Computed values

compound	space group	system	functional	remark	result	experimental value
Ga6AlP2As5	Cm	-	PBEsol+D3(BJ)	-	volume 21.8 Å³ per atom	-
lead zirconium tin oxide (Pb2ZrSnO6)	I4mm	-	DFT-PBE	-	volume 14.6 Å³ per atom	-
cesium lithium lanthanum fluoride (Cs2LiLaF6)	Fm-3m	-	SevenNet-0 (machine-learned potential)	-	volume 19.0 Å³ per atom	-
face-centered cubic cobalt	-	-	LAK	-	volume 11.6 Å³ per atom	volume = 11.13 Å³/atom (291 K, diffraction)
ReSSe	P-6m2	-	rVV10	without LO-TO splitting	highest zone-center phonon frequency 335 cm⁻¹	-
rutile magnesium fluoride	-	uniaxial [110] strain of +0.8%	vdW-DF-C09	-	hole mass (harmonic mean over directions) 3.040 m_e; energy relative to the unstrained cell 0.435 meV/atom; uniaxial stress, positive in tension 1.542 GPa	-
InGaNAs	R3m	+3% uniaxial strain along [11-20]	DFT-PBEsol	-	density of states within about 0.2 eV of the Fermi level 0.291 states/eV per atom; energy relative to the unstrained cell 2.360 meV/atom; uniaxial stress, positive in tension 1.218 GPa	-
InAlN2	P3m1	-1% biaxial strain in the (0001) plane	PET-OMat-S (machine-learned potential)	-	volume 13.1 Å³ per atom	-
intermetallic NbTi	Pm-3m	-	DFT-PBE	-	volume 17.5 Å³ per atom	-
RbKH4N2	Pm	uniaxial [100] strain of -0.75%	DFT-HSE06	-	calculated band gap 3.67 eV	-
orthorhombic tridymite (silica)	C2221	uniaxial [100] strain of -0.8%	DFT-r2SCAN	-	lowest optical phonon at the zone centre (negative if imaginary) 52.81 cm⁻¹	-
yttrium scandium nitride (YSc2N3)	C2/m	uniaxial [010] strain of +0.75%	DFT (LDA)	-	lattice constant a 16.77 Å; lattice constant b 3.256 Å; lattice constant c 5.593 Å; density 5.095 g/cm³; mean distance to the nearest neighbour 2.253 Å; shortest distance from Sc to its first shell of neighbours 2.228 Å	-
SnTiO3	Amm2	-	DFT-PBE	-	calculated band gap 1.66 eV	SnTiO3 (R-3): band gap = 1.82 eV (powder, diffuse reflectance)
hafnium platinum sulfide (HfPtS4)	P2/m	-	optB88-vdW	-	volume 20.8 Å³ per atom	-
Cs2Pb2ClBr5	Fmm2	-2.4% biaxial strain in the (010) plane	DFT-r2SCAN	-	hole mass (harmonic mean over directions) 0.262 m_e; energy relative to the unstrained cell 6.287 meV/atom; mean in-plane stress, positive in tension -1.051 GPa	-
sodium scandium hafnium oxide (NaScHf2O6)	I-42m	-	SevenNet-l3i5 (machine-learned potential)	-	lowest optical phonon at the zone centre (negative if imaginary) -224.1 cm⁻¹	-